Calculated properties

DFT (r2SCAN) predicts that YAg2 in I4/mmm has a density of states within about 0.2 eV of the Fermi level of 0.379 states/eV per atom, a mean Fermi velocity of 6.097 10⁵ m/s, a Drude plasma energy (mean over directions) of 4.577 eV, a Drude plasma energy (in the basal plane) of 4.724 eV, a Drude plasma energy (along c) of 4.268 eV and a resistivity times mean free path, ρλ (mean over directions) of 16.54 10⁻¹⁶ Ω m². AM05 predicts that Pt2AgZn in P4/mmm has a density of states within about 0.2 eV of the Fermi level of 0.330 states/eV per atom. hybrid DFT (HSE06) gives Al5B2P2As5 in R3m a formation energy of -0.3 eV/atom. PBEsol+U gives Zn3PI3 in Pm a calculated band gap of 2.0 eV. DFT-PBEsol predicts that Cd4TeSe3 in P-43m has a calculated band gap of 0.4 eV. DFT-PBEsol predicts that TaIrSi in F-43m has a bulk modulus of 230 GPa. hybrid DFT (HSE06) gives Nb4TaC2N3 in P-6m2 a formation energy of -0.9 eV/atom. DFT (r2SCAN) predicts that BaPdAs2 in Cmcm (using the BaPdSb2 cell parameters) has a density of states within about 0.2 eV of the Fermi level of 0.482 states/eV per atom. hybrid DFT (HSE06) predicts that LuWO4 in P2/c (at 20 GPa) (remark: doubtful: the run may have ended in a false, metastable or unconverged electronic or spin state) has a density of states within about 0.4 eV of the Fermi level of 0.221 states/eV per atom. HSE06@PBE predicts that CaZnO2 in I41/amd has a calculated band gap of 4.1 eV. DFT-PBEsol predicts that Pb3SnSeTe3 in P4/mmm has a lowest optical phonon at the zone centre (negative if imaginary) of -28.20 cm⁻¹. DFT (r2SCAN) gives Zn2Cd3SSe4 in Imm2 (+0.75% equibiaxial strain in (001)) (remark: without LO-TO splitting) a highest zone-center phonon of 283 cm-1. DFT-PBEsol gives Ba2CuZnSn2 in P-6m2 a density of states within about 0.2 eV of the Fermi level of 0.587 states/eV per atom, a shear modulus (Hill average) of 21.61 GPa, a Young's modulus (Hill average) of 55.35 GPa, an elastic constant C11 of 78.91 GPa, an elastic constant C12 of 41.74 GPa and an elastic constant C13 of 22.53 GPa. hybrid DFT (HSE06) gives CuAuGaBO4 in I-4 a formation energy of -1.2 eV/atom. DFT (r2SCAN) gives Nb2Ru in P-3m1 (at 6 GPa) a lattice constant a of 4.490 Å, a lattice constant c of 5.484 Å, a density of 9.952 g/cm³, a mean distance to the nearest neighbour of 2.726 Å, a shortest distance from Nb to its first shell of neighbours of 2.719 Å and a longest distance from Nb to its first shell of neighbours of 2.765 Å. DD-r²SCANH predicts that chalcopyrite magnesium silicon arsenide in I-42d has a calculated band gap of 2.0 eV. As measured, MgSiAs2 (I-42d) has a band gap of 1.83 eV.